Calculated properties

Formula & Space group & experimental value & Method & Remark & Result \\
\hline
ScYGdSbO7 & Imma & - & r2SCAN meta-GGA & - & CBM effective mass 0.61 m_e \\
C10H12ClN3O3S & Cc & - & r²SCAN+rVV10 shifted to the HSE06 gap & - & photon energy hν at the 1 per micron onset of direct absorption 4.88 eV; calculated absorption onset relative to the band gap 0.00 eV; photon energy hν at the 10 per micron onset of direct absorption 4.96 eV; α_dir(589 nm) 0.00 per μm; ideal PCE at 0.5 μm absorber thickness (direct transitions only) 0.0 % \\
GaCo3Mo2 & P63/mmc & - & r2SCAN meta-GGA & - & μ0M 0.93 T; spin polarization at EF -63 % \\
Pd2LuGe & Pnma & - & r2SCAN meta-GGA & - & optical reflectivity R at 450 nm 49 %; optical reflectivity R at 550 nm 52 %; optical reflectivity R at 633 nm 54 %; optical reflectivity R at 650 nm 53 % \\
scandium monosulfide & P63/mmc & ScS (Fm-3m): formation enthalpy = -413 kJ/mol (powder, 298 K, mass-loss Knudsen effusion) & r2SCAN meta-GGA & - & enthalpy of formation -2.02 eV/atom \\
Hf2WGa2 & P4/mbm & - & r2SCAN meta-GGA & - & imaginary part of the interband dielectric function at 3 eV 15; imaginary part of the interband dielectric function at 5 eV 7.9 \\
C20H14N4 & P-1 & - & r²SCAN+rVV10 & - & mean Bader charge on carbon atoms 0.20 e; mean Bader charge on hydrogen atoms 0.09 e; mean Bader charge on nitrogen atoms -1.32 e \\
Sr3Se3O8Cl2 & Pnma & - & r2SCAN meta-GGA & - & Se–O nearest-neighbor distance 1.66 angstrom; Sr–O nearest-neighbor distance 2.53 angstrom; Sr–Cl nearest-neighbor distance 3.01 angstrom \\
Ni2BaAs4 & I4/mmm & - & r2SCAN meta-GGA & - & imaginary part of the interband dielectric function at 0.5 eV 33; imaginary part of the interband dielectric function at 0.75 eV 22; imaginary part of the interband dielectric function at 1 eV 14; imaginary part of the interband dielectric function at 1.25 eV 16; imaginary part of the interband dielectric function at 1.5 eV 28; imaginary part of the interband dielectric function at 2 eV 15 \\
Zn11Yb3 & Immm & - & r2SCAN meta-GGA & - & Fermi-level density of states 0.56 per eV per atom \\
PdIrRhFe & P4mm & - & r2SCAN meta-GGA & - & plasma frequency ωp 3.83 eV; r.m.s. Fermi speed 2.70 ×10⁵ m/s; product of resistivity and mean free path 10.1 ×10⁻¹⁶ Ω m²; min. plasma freq. 2.39 eV; plasma frequency along the direction where it is highest 4.37 eV; resistivity scaling figure of merit ρλ for the best axis 7.91 ×10⁻¹⁶ Ω m² \\
C4H12N2O10P2V2 & P21/c & - & r²SCAN+U+rVV10 & - & average atomic basin volume of nitrogen from Bader analysis 10.0 Å³; average atomic basin volume of hydrogen from Bader analysis 4.5 Å³; average atomic basin volume of vanadium from Bader analysis 8.0 Å³; average atomic basin volume of carbon from Bader analysis 7.8 Å³; average atomic basin volume of phosphorus from Bader analysis 2.7 Å³; average atomic basin volume of oxygen from Bader analysis 15.6 Å³ \\
Nb4Zn2C & Fd-3m & - & r2SCAN meta-GGA & metallic, and in good metals electrons carry most of the heat & Pugh's ratio B/G 2.20; longitudinal elastic wave velocity (vl) 6.24 km s⁻¹; S-wave velocity VS 3.32 km s⁻¹; average sound velocity 3.71 km s⁻¹; Debye temperature 448 K; minimum lattice thermal conductivity κ_min 1.2 W/(m K) \\
Hg3(SO4)2(OH)2·H2O & C2/c & - & r²SCAN+rVV10 & - & Hg 5d orbital occupancy per atom 9.9; occupied Hg 5d band center relative to the valence band maximum -4.78 eV; H 1s orbital occupancy per atom 0.3; occupied H 1s band center relative to the valence band maximum -6.84 eV; S 3p orbital occupancy per atom 1.2; occupied S 3p band center relative to the valence band maximum -6.25 eV \\
La5Si2Bi & I4/mcm & - & r2SCAN meta-GGA & - & logarithmic derivative of the magnetic moment with respect to volume 0.89; bulk modulus (K) 48.3 GPa \\
Au2Ba6NS & P21/c & - & r²SCAN+rVV10 & - & magnitude of the S quadrupole coupling constant 1.15 MHz; max. NQR freq. (S) 0.609 MHz \\